Compound & Space group & System & lab value & Method & Result \\
\hline
TaWCo$_{6}$ & P-6m2 & biaxially strained by +1.5% in the (11-20) plane & - & PBEsol & lattice constant a 5.115 Å; lattice constant c 4.130 Å; density 12.91 g/cm³; mean distance to the nearest neighbour 2.448 Å; shortest distance from Co to its first shell of neighbours 2.395 Å; longest distance from Co to its first shell of neighbours 2.696 Å \\
WFe & Cmmm & biaxially strained by -1.2% in the (001) plane & - & PBEsol & lattice constant a 3.091 Å; lattice constant b 4.138 Å; lattice constant c 4.120 Å; density 15.10 g/cm³; mean distance to the nearest neighbour 2.576 Å; shortest distance from W to its first shell of neighbours 2.576 Å \\
GeSi2C3 & Imm2 & - & - & PBE & lattice constant a 2.941 Å; lattice constant b 3.217 Å; lattice constant c 14.35 Å; density 4.033 g/cm³; mean distance to the nearest neighbour 1.837 Å \\
NbMo & Cmmm & - & - & r2SCAN & lattice constant a 3.224 Å; lattice constant b 4.596 Å; lattice constant c 4.504 Å; density 9.398 g/cm³; mean distance to the nearest neighbour 2.770 Å; shortest distance from Mo to its first shell of neighbours 2.770 Å \\
HfRhGe & P-62m & biaxially strained by +2% in the (0001) plane & unstrained HfRhGe (P-62m): a = 6.591, c = 3.882 Å (X-ray powder diffraction) & r2SCAN & lattice constant a 6.701 Å; lattice constant c 3.816 Å; density 11.89 g/cm³; mean distance to the nearest neighbour 2.620 Å; shortest distance from Hf to its first shell of neighbours 2.767 Å; longest distance from Hf to its first shell of neighbours 3.471 Å \\
Hf$_{2}$ZrSe$_{5}$Te & Cm & biaxially strained by +3% in the (100) plane & - & PBE+D3(BJ) & lattice constant a 13.77 Å; lattice constant b 3.856 Å; lattice constant c 9.256 Å; density 6.884 g/cm³; mean distance to the nearest neighbour 2.685 Å; shortest distance from Se to its first shell of neighbours 2.642 Å \\
Cr2MoCN2 & Amm2 & at a pressure of 2 GPa & - & PBEsol & lattice constant a 2.658 Å; lattice constant b 2.738 Å; lattice constant c 14.13 Å; density 7.751 g/cm³; mean distance to the nearest neighbour 2.044 Å; shortest distance from N to its first shell of neighbours 2.032 Å \\
RhTe2 & Pnnm & +0.5% uniaxial strain along [010] & unstrained RhTe2 (pyrite, Pa-3): density = 8.89 g/cm³ (polycrystal, X-ray density from lattice parameter) & PBEsol & lattice constant a 5.382 Å; lattice constant b 6.433 Å; lattice constant c 4.068 Å; density 8.444 g/cm³; mean distance to the nearest neighbour 2.645 Å; shortest distance from Te to its first shell of neighbours 2.645 Å \\